DFT results

Task: estimate the r2SCAN meta-GGA result for Cs2TlInCl4 (P2/m).
Answer: lowest zone-centre optic mode frequency (negative when imaginary) -30.99 cm⁻¹

Task: estimate the r2SCAN meta-GGA result for CdCN2 (R-3m).
Answer: cell volume per atom 13.3 Å3/atom
Experimentally, CdCN2 (R-3m) has a volume of 13.10 Å³/atom (diffraction).

Q: What does HISS give for ordered Si0.5Ge0.5O2 (I-4) (remark: doubtful: it includes the strain energy of another functional's geometry)?
A: The ΔH_mix relative to SiO2 (I-42d) and GeO2 (I-42d) is 7.906 meV/atom.

Task: estimate the DFT-LDA result for Ge2Si3Sn (I-4m2) (uniaxial strain ε = -1.2% along [001]).
Answer: cell volume per atom 22.7 Å3/atom

Q: What does LAK give for Ir2Si (Fm-3m)?
A: The density of states N(E) averaged over approximately EF ± 0.2 eV is 0.800 states/eV per atom and the mean magnitude of the group velocity on the Fermi surface is 6.639 10⁵ m/s.

Task: estimate the GGA-PBEsol result for CsLi2Sb (Pmmn).
Answer: CBM effective mass 0.24 m_e

Task: estimate the vdW-DF3-opt1 result for zinc-blende InSb (F-43m) (+3% biaxial strain in the (111) plane).
Answer: cell volume per atom 36.3 Å3/atom
Experiment gives unstrained InSb (F-43m) a volume of 33.85 Å³/atom (diffraction).

Task: estimate the PET-OMat-S (machine-learned potential) result for KLaRbTe4Y (P2/m) ((001) biaxial strain, ε = -0.8%) (remark: without LO-TO splitting).
Answer: highest optical phonon frequency at Γ 158 cm⁻¹

Q: What does GGA-PBEsol give for SrPbF6 (Fm-3m)?
A: The ΔEf is -2.69 eV/atom.

Task: estimate the GGA-PBEsol result for N3Zr4 (I4/mmm) (remark: without LO-TO splitting).
Answer: highest optical phonon frequency at Γ 573 cm⁻¹

Task: estimate the HSE06 hybrid DFT result for cubic perovskite barium stannate.
Answer: a-axis length 4.121 Å, ρ 7.211 g cm⁻³, mean nearest-neighbour (NN) spacing 2.231 Å and average nearest-neighbor distance around Sn (CN = 6) 2.061 Å
Measurements on it find a = 4.101 Å (cubic perovskite, powder, X-ray diffraction) and a density of 7.232 g/cm³ (perovskite type, X-ray cell volume).

Task: estimate the PET-MAD-S 1.6 (machine-learned potential) result for V4Pt (R-3m).
Answer: cell volume per atom 13.5 Å3/atom

Q: What does r2SCAN+rVV10 give for Al5PtTiW (Pmm2)?
A: The density of states N(E) averaged over approximately EF ± 0.2 eV is 0.500 states/eV per atom.

Q: What does GGA-PBEsol give for CdNbPt2 (P4/mmm) (remark: without LO-TO splitting)?
A: The highest optical phonon frequency at Γ is 232 cm⁻¹.

Q: What does r2SCAN meta-GGA give for YAgAs (P63/mmc)?
A: The ρ is 7.146 g cm⁻³, the mean nearest-neighbour (NN) spacing is 2.760 Å, the a-axis length is 4.433 Å, the unit-cell parameter c is 7.420 Å and the average of the 3 shortest interatomic distances from the Ag site is 2.559 Å.

Q: What does r2SCAN meta-GGA give for ScTlTe2 (R-3m)?
A: The ρ is 6.574 g cm⁻³, the mean nearest-neighbour (NN) spacing is 3.079 Å and the average nearest-neighbor distance around Tl (CN = 6) is 3.446 Å.